Computed values

When Cd2SSe in P63mc is calculated with PBEsol0, the calculated direct gap E_g,dir is 2.048 eV. When Cu3In4 in I4/mmm ((100) plane strained biaxially by +3%) is calculated with GGA-PBEsol, the cell volume per atom is 19 Å3/atom. When CoPt2NiAl4 in Pm is calculated with GGA-PBEsol, the density of states within about 0.2 eV of the Fermi energy is 0.295 states/eV per atom. When rutile SnO2 in P42/mnm (+3.6% shear strain between [001] and [100]) is calculated with LDA, the total energy per atom referenced to zero strain is 4.513 meV atom⁻¹ and the shear component of the stress tensor is 3.369 GPa. When SnSi3O8 in P2/m is calculated with r²SCAN, the calculated band gap is 3.9 eV. When Sb2O5 in I4/mmm (using the Ta2O5 cell parameters) is calculated with RPBE, the calculated band gap is 0.0 eV. Experimentally, Sb2O5 (phase not stated) has a band gap of 3.0 eV (anodic passive film on the metal). We ran PET-OMAD-S (machine-learned potential) on Mg2ZrTiS6 in R3 (-2% uniaxial strain along [11-20]) (remark: without LO-TO splitting) and found that its ω_max(Γ) is 355 cm^-1. We ran GGA-PBEsol on Li2IrCd in F-43m and found that its lowest ω_opt(Γ) (< 0 if imaginary) is 142.7 cm^-1. When VMoS5 in I4mm is calculated with revPBE (remark: doubtful: it includes the strain energy of another functional's geometry), the enthalpy of formation is -0.2 eV/atom. We ran MACE-MPA-0 (machine-learned potential) on MgCdZn2O4 in P3m1 (P3m1-ordered, unlike-pair fraction 30%) and found that its enthalpy of formation is -1.7 eV/atom. When a free-standing 2D crystal of AlSe (uniaxial strain ε_xx = +1.5%, x ∥ shortest lattice vector) is calculated with LDA, the VBM depth below vacuum is 5.1 eV. When ZnS in P63mc ((0001) plane strained biaxially by -0.8%) is calculated with r²SCAN, the calculated direct gap E_g,dir is 2.749 eV. Experimentally, unstrained ZnS (sphalerite, F-43m) has a band gap of 3.6 eV (at Γ). We ran RPBE on ZrSnHf2Si4O16 in Immm and found that its m_e* is 0.65 m0. We ran r²SCAN on TiO2 in C2/m (using the ZrO2 cell parameters) and found that its mean nearest-neighbour distance is 1.835 angstrom and its Ti-site bond length averaged over the 6 nearest neighbours is 2.142 angstrom. We ran HSE06 on Cs2Pb2Cl3Br3 in P-4m2 ((001) plane strained biaxially by +2%) and found that its calculated band gap is 2.8 eV. Experiment gives unstrained CsPbBr1.5Cl1.5 (alloy, Pnma) a band gap of 2.6 eV (diffuse reflectance). We ran MS2 on WMo3SeTe7 in Pm and found that its calculated band gap is 0.0 eV. We ran PW91 on YAgTi2O6 in Pmn21 and found that its calculated band gap is 1.5 eV. We ran LDA on MgZnO2 in P3m1 ((0001) plane strained biaxially by -3%) and found that its directionally averaged hole effective mass (harmonic mean) is 0.980 m0, its total energy per atom referenced to zero strain is 15.07 meV atom⁻¹ and its mean in-plane stress σ_∥ (positive = tensile) is -7.083 GPa. When SrCd2As2 in P-3m1 ((0001) plane strained biaxially by -2.4%) is calculated with HSE06@PBE, the calculated direct gap E_g,dir is 0.953 eV. When W3Mo5N8 in P-6m2 (at 4 GPa) is calculated with GGA-PBEsol, the density of states within about 0.4 eV of the Fermi energy is 0.378 states/eV per atom. When Mg2Cd2Se3Te in P3m1 (+2.4% biaxial strain in the (0001) plane) is calculated with GGA-PBE, the strain component in the direction normal to (0001) is -1.998 %. When CoIn3 in P42/mnm is calculated with MS2, the density of states within about 0.4 eV of the Fermi energy is 0.370 states/eV per atom. When Cu4Sn2SiGeO12 in R3 is calculated with r2SCAN+rVV10, the cell volume per atom is 10 Å3/atom. We ran rSCAN on IrSi in P213 and found that its cell volume per atom is 13 Å3/atom. Measurements on IrSi (Pnma) find a volume of 13.99 Å³/atom (diffraction).